According to r2SCAN+D4, CuBa4NaC2O10 (I-42m) (remark: doubtful) has a calculated largest energy gap near the Fermi level of 1.879 eV.
At the HSE06 level, the O_i⁰ defect in AuNaO2 (Cmcm) (48-atom cell) shows a calculated largest energy gap near the Fermi level of 2.894 eV and a calculated HOMO-LUMO gap of 2.894 eV.
At the GFN1-xTB (tight binding) level, the Au_Hg defect in HgAg2I4 (P-42m) (1 in 4) shows a calculated largest energy gap near the Fermi level of 3.029 eV and a calculated HOMO-LUMO gap of 0.000 eV. When HgAg2I4 (I-4) is measured, the band gap is 2.45 eV (nanostructure, diffuse reflectance).
According to HSE06, InAl7P2As6 (Pm) has a calculated largest energy gap near the Fermi level of 2.094 eV and a calculated HOMO-LUMO gap of 2.094 eV.
At the PBEsol level, Zn substituting for Al in AgAlGeO4 (I-4) (1 in 5) shows a calculated largest energy gap near the Fermi level of 1.436 eV and a calculated HOMO-LUMO gap of 0.000 eV.
At the DSH level, Ta substituting for Y in Y2Si2O7 (P21/m) (1 in 8) shows a calculated largest energy gap near the Fermi level of 4.579 eV, a calculated HOMO-LUMO gap of 3.998 eV, a total spin moment per cell of 2 Bohr magnetons and a maximum spin magnetic moment on a single atom of 1.096 Bohr magnetons.
At the HSE06 level, F substituting for N in pyrite-type GeN2 (Pa-3) (12.5% F) shows a calculated largest energy gap near the Fermi level of 3.283 eV and a calculated HOMO-LUMO gap of 3.283 eV.
At the DSH level, the Vac_O⁰ defect (next to 1 As) in BaBAsO5 (P3_121) (24-atom cell) shows a calculated largest energy gap near the Fermi level of 7.572 eV and a calculated HOMO-LUMO gap of 7.572 eV.
At the DD-PBE0 level, the Ce_Y defect in VYO4 (I4_1/amd) (1 in 6) shows a calculated largest energy gap near the Fermi level of 3.432 eV, a calculated HOMO-LUMO gap of 1.738 eV, a total spin moment per cell of 1 Bohr magnetons and a maximum spin magnetic moment on a single atom of 0.959 Bohr magnetons. Measurements on undoped VYO4 (I41/amd) find an optical gap of 3.7 eV (powder, 295 K, inflection point of the photoluminescence excitation edge).
At the HSE06 level, the Cr_Cu defect (site 1 of 2) in PtCuF6 (P-1) (1 in 6) (remark: doubtful) shows a calculated largest energy gap near the Fermi level of 2.025 eV.
At the HSE06 level, ZnIn2SnAs4 (I-42m) shows a calculated largest energy gap near the Fermi level of 0.514 eV and a calculated HOMO-LUMO gap of 0.514 eV.
At the PBEsol level, the Sn_Si defect (site 4 of 4) in 8H-SiC (3.12% Sn) shows a calculated largest energy gap near the Fermi level of 1.538 eV and a calculated HOMO-LUMO gap of 1.538 eV. Measurements on undoped SiC (8H, P63mc) find a band gap of 2.86 eV (indirect, exciton gap).
According to HSE06, the Ge_Sn defect in Ga4SnO7 (Pmn2_1) (1 in 4) has a calculated largest energy gap near the Fermi level of 3.938 eV and a calculated HOMO-LUMO gap of 3.938 eV.
At the BEEF-vdW level, KIO3 (R3c) shows a calculated largest energy gap near the Fermi level of 3.054 eV and a calculated HOMO-LUMO gap of 3.054 eV. As measured, KIO3 (P1) has an optical gap of 4.02 eV (single crystal, 298 K, optical absorption edge).
According to BEEF-vdW, P substituting for N (next to 2 Ga and 2 In) in In3Ga2AlN6 (P2) (1 in 12) has a calculated largest energy gap near the Fermi level of 0.383 eV and a calculated HOMO-LUMO gap of 0.383 eV.
According to HSE06, a vanadium substitutional in hexagonal diamond Si (P6_3/mmc) (1 in 36) (remark: doubtful: the moment doesn't fit the electron count, so bands are partly filled on this k-mesh) has a calculated largest energy gap near the Fermi level of 0.831 eV, a calculated HOMO-LUMO gap of 0.000 eV, a total spin moment per cell of 2.515 Bohr magnetons and a maximum spin magnetic moment on a single atom of 2.232 Bohr magnetons. Experimentally, undoped Si (4-layer polytype, P63/mmc) has a band gap of 1.2 eV (optical transmission).
According to GW (G0W0@HSE06), the Ag_Na⁰ defect (site 1 of 2) in AgScNa2F6 (R3) (30-atom cell) has a calculated largest energy gap near the Fermi level of 6.578 eV and a calculated HOMO-LUMO gap of 6.578 eV.
At the r2SCAN50 level, AlInAsSb (R3m) shows a calculated largest energy gap near the Fermi level of 2.318 eV and a calculated HOMO-LUMO gap of 2.318 eV.
At the GW (G0W0@r2SCAN) level, Ga8TeSe6S (P3m1) shows a calculated largest energy gap near the Fermi level of 1.655 eV and a calculated HOMO-LUMO gap of 1.655 eV.
At the BLYP+D3 level, Mg2Pb2Se3Te (P1) shows a calculated largest energy gap near the Fermi level of 1.234 eV and a calculated HOMO-LUMO gap of 1.234 eV.
According to r2SCAN+rVV10, the Br_Te defect in Mo2Se3Te (P-6m2) (1 in 6) has a calculated largest energy gap near the Fermi level of 0.553 eV and a calculated HOMO-LUMO gap of 0.000 eV. Experimentally, Mo2Se3Te (alloy, P63/mmc) has an optical gap of 1.42 eV (1 layer, photoluminescence peak).
According to HSEsol, the Ni_Pb defect (site 1 of 2) in Pb3O4 (Pbam) (1 in 12) has a calculated largest energy gap near the Fermi level of 1.361 eV and a calculated HOMO-LUMO gap of 1.361 eV. In experiments on undoped Pb3O4 (red lead, P42/mbc), the band gap is 2.14 eV.
According to HSE06, Hf substituting for Y in KYSiS4 (P21) (1 in 4) has a calculated largest energy gap near the Fermi level of 2.653 eV, a calculated HOMO-LUMO gap of 1.072 eV, a total spin moment per cell of 1 Bohr magnetons and a maximum spin magnetic moment on a single atom of 0.500 Bohr magnetons.
At the PBE0 level, Sc substituting for La in LaY5N6 (C2/m) (1 in 4) shows a calculated largest energy gap near the Fermi level of 1.717 eV and a calculated HOMO-LUMO gap of 1.717 eV.
At the HSE06 level, Eu substituting for La in La2YLuO6 (P21/c) (1 in 8) shows a calculated largest energy gap near the Fermi level of 3.315 eV, a calculated HOMO-LUMO gap of 3.050 eV, a total spin moment per cell of 6 Bohr magnetons and a maximum spin magnetic moment on a single atom of 5.956 Bohr magnetons.
According to HSE06, diamond-cubic Ge has a calculated largest energy gap near the Fermi level of 1.034 eV and a calculated HOMO-LUMO gap of 1.034 eV.
According to HSE06, the Al_V defect in V2Ba3O8 (R-3m) (1 in 4) has a calculated largest energy gap near the Fermi level of 2.817 eV, a calculated HOMO-LUMO gap of 1.852 eV, a total spin moment per cell of 2 Bohr magnetons and a maximum spin magnetic moment on a single atom of 0.670 Bohr magnetons. Experiment gives undoped V2Ba3O8 (R-3m) a band gap of 3.8 eV (powder, diffuse reflectance).
At the DD-PBE0 level, a neutral Al vacancy in CaAl2S2Se2 (Cccm) (56-atom cell) shows a calculated largest energy gap near the Fermi level of 1.501 eV, a calculated HOMO-LUMO gap of 1.448 eV, a total spin moment per cell of 1 Bohr magnetons and a maximum spin magnetic moment on a single atom of 0.472 Bohr magnetons.
According to HSE06, ZrGeSiN4 (I2_12_12_1) has a calculated largest energy gap near the Fermi level of 3.760 eV and a calculated HOMO-LUMO gap of 3.760 eV.
At the PBEsol+D3(BJ) level, the P_S defect (5-fold site) in MgLiCsS2 (C2/m) (1 in 12) shows a calculated largest energy gap near the Fermi level of 1.867 eV and a calculated HOMO-LUMO gap of 0.431 eV.
According to HSE06, Sb substituting for Te in HfTeH2 (R3m) (1 in 16) has a calculated largest energy gap near the Fermi level of 0.675 eV and a calculated HOMO-LUMO gap of 0.000 eV.
According to HSE06, a neutral Cd vacancy (site 3 of 3) in Cd3Zn5Se8 (Pmm2) (32-atom cell) has a calculated largest energy gap near the Fermi level of 1.817 eV and a calculated HOMO-LUMO gap of 0.000 eV.